First-principles data

We ran r²SCAN on La3Si6N11 (P4bm, No. 100) and found that its mean electron effective mass is 2.61 electron masses. When AcAlI (P-3m1) is calculated with r2SCAN+rVV10 (remark: the magnetic order is undecided), the largest atomic moment is 0.05 μB, the magnetisation is 0.02 T, the size of the spin polarisation at Fermi level is 40 % and the lead of parallel spins over the best other order is 4 meV per magnetic atom. When AgSbTe2 (R-3m) is calculated with HSE, the volume is 28.3 Å³ per atom. Measurements on AgSbTe2 (P4/mmm) find a volume of 27.91 Å³/atom (293 K, diffraction). When RbAgCdS2 (P2_1/c, No. 14) is calculated with r2SCAN+rVV10, the volume is 24.4 Å³ per atom.